Computed values

Compound  Symmetry  System  Functional  Remark  Result  lab value
tetragonal Co1 Mg4  I4/m  Cd_Mg center, 1 in 20  AM05  -  density of states within about 0.4 eV of the Fermi level 0.569 states/eV per atom  -
tetragonal La1 Si1 Zr1  P4/nmm  Ta_Zr center, 1 in 8  LAK  -  density of states within about 0.4 eV of the Fermi level 0.989 states/eV per atom  -
trigonal Bi2 S6 Sr1  P3̄1m  -  GGA-PBEsol  -  density of states within about 0.4 eV of the Fermi level 0.639 states/eV per atom  -
Cu  -  Mn_Cu center, 6.25% Mn  SCAN+rVV10  -  density of states within about 0.4 eV of the Fermi level 0.317 states/eV per atom; spin polarisation near the Fermi level -10.82 %; net spin moment of the cell 4.284 μB; largest spin moment on one atom 3.982 μB  -
trigonal ordered Ta₀.₅Nb₀.₅W₂  P3̄m1  Zr_Ta center, 1 in 6  r²SCAN+SOC  -  density of states within about 0.4 eV of the Fermi level 0.514 states/eV per atom  -
AuAg2  I4/mmm  -  mBEEF  -  density of states within about 0.4 eV of the Fermi level 0.267 states/eV per atom  -
rhombohedral Au1 La2 Rh3  R3̄m  V_Rh[0] center, 24-atom cell  r²SCAN  -  density of states within about 0.4 eV of the Fermi level 0.631 states/eV per atom  -
orthorhombic O1 Si1 Zr3  Cmcm  -  r²SCAN  -  density of states within about 0.4 eV of the Fermi level 0.383 states/eV per atom  -
Ba3Zn2Sn2  C2/m  Cs substituting for Ba (8-fold site), 1 in 12  r²SCAN  -  density of states within about 0.4 eV of the Fermi level 0.530 states/eV per atom  -
rhombohedral Cu1 Fe1 Sb1  R3m  -  LDA  -  density of states within about 0.4 eV of the Fermi level 0.685 states/eV per atom; spin polarisation near the Fermi level -14.19 %; largest spin moment on one atom 2.384 μB  Cu1 Fe1 Sb1 (P4/nmm): ordered moment = 1.5 μB (for Fe, neutron powder diffraction)
trigonal S1 Zr2  P3̄m1  Se_S center, 1 in 9  r²SCAN+SOC  -  density of states within about 0.4 eV of the Fermi level 0.424 states/eV per atom  -
MgTiPd  P4/nmm  -  vdW-DF-cx  -  density of states within about 0.4 eV of the Fermi level 0.617 states/eV per atom  -
TiMo2NbSe8  Pmm2  Cl substituting for Se (next to 1 Mo and 2 Ti), 1 in 16  r²SCAN+rVV10  -  density of states within about 0.4 eV of the Fermi level 0.499 states/eV per atom  -
triclinic ordered Sc₃SiTe₁.₅Se₀.₅  P1̄  V_Te[0] center (site 2 of 2), 36-atom cell  HSE  -  density of states within about 0.4 eV of the Fermi level 0.339 states/eV per atom  -
Ti5CrSi2  P-4m2  -  GGA-PBEsol  -  density of states within about 0.4 eV of the Fermi level 1.399 states/eV per atom; energy of mixing from Ti3Si and Cr3Si in the Pm-3n structure 36.83 meV/atom  -
hexagonal Ga3 Nb2 Pt1  P6₃/mmc  V_Pt[0] center, 36-atom cell  r²SCAN+rVV10  -  density of states within about 0.4 eV of the Fermi level 0.380 states/eV per atom  -
tetragonal Ga1 Ir2 Ti1  I4/mmm  Ir_Ga[0] center, 32-atom cell  HSE12s  -  density of states within about 0.4 eV of the Fermi level 0.257 states/eV per atom  -
Pd7BiAs2  Fmmm  -  LDA  -  density of states within about 0.4 eV of the Fermi level 0.477 states/eV per atom  -
orthorhombic Cu2 La2 O5  Pbam  Hf_La center, 1 in 8  HSE12s  -  density of states within about 0.4 eV of the Fermi level 0.203 states/eV per atom  -
rock-salt HfN  -  Li_Hf center, 25% Li  r²SCAN  -  density of states within about 0.4 eV of the Fermi level 0.113 states/eV per atom  -
tetragonal Al4 La1 Pd2 Si1  P4/nmm  -  GGA-PBEsol  -  density of states within about 0.4 eV of the Fermi level 0.361 states/eV per atom  -
triclinic N2 Ti5  P1̄  V_Ti[0] center (site 2 of 3), 28-atom cell  rev-vdW-DF2  -  density of states within about 0.4 eV of the Fermi level 0.808 states/eV per atom  -
tetragonal Hf5 Zn3  P4/mmm  -  GGA-PBEsol  -  density of states within about 0.4 eV of the Fermi level 0.643 states/eV per atom  -
rhombohedral Al2 C3 Nb2 Ti3  R3̄m  V_Al[0] center, 40-atom cell  GGA-PBEsol  -  density of states within about 0.4 eV of the Fermi level 0.447 states/eV per atom  -
Ti6P2O  C2/m  -  GGA-PBEsol  -  density of states within about 0.4 eV of the Fermi level 0.660 states/eV per atom  -
Fe2Ga2S5  -  Cr substituting for Fe in a sheet, 1 in 8  GGA-PBEsol  not the ground state; doubtful: the cells may be in different spin or electronic states, so their differences needn't come from the stated change  density of states within about 0.4 eV of the Fermi level 0.369 states/eV per atom  -
tetragonal Al5 Pt1 Ti1  P4/mmm  V_Al[0] center (11-fold site), 28-atom cell  HSE  -  density of states within about 0.4 eV of the Fermi level 0.336 states/eV per atom  -
NaCl-type InAs  -  Ge_As center, 1 in 16  r²SCAN  -  density of states within about 0.4 eV of the Fermi level 0.513 states/eV per atom  -
cubic Ba2 Ir1 O6 Zn1  Fm3̄m  S_O center, 16.7% S  GGA-PBEsol  not the ground state  density of states within about 0.4 eV of the Fermi level 0.360 states/eV per atom; spin polarisation near the Fermi level 25.09 %; net spin moment of the cell 2.906 μB; largest spin moment on one atom 1.049 μB  -
tetragonal Nb2 Pd9 Pt1  P4/mmm  Pt_Pd[0] center (site 3 of 4), 24-atom cell  HSE  -  density of states within about 0.4 eV of the Fermi level 0.311 states/eV per atom  -
tetragonal Ag1 Mn1 Pt2  P4/mmm  -  r²SCAN  -  density of states within about 0.4 eV of the Fermi level 0.471 states/eV per atom; largest spin moment on one atom 4.085 μB  -
monoclinic N1 S1 Sc4  C2/m  B_N center, 1 in 6  LDA  -  density of states within about 0.4 eV of the Fermi level 0.712 states/eV per atom  -